DFT results

crystal & functional & formation energy [eV/atom] & experimental value \\
\hline
layered perovskite strontium orthotitanate & r2SCAN+U & -3.37 & formation enthalpy = -2288 kJ/mol, or -3.387 eV/atom (298 K, Kubaschewski's thermochemical tables) \\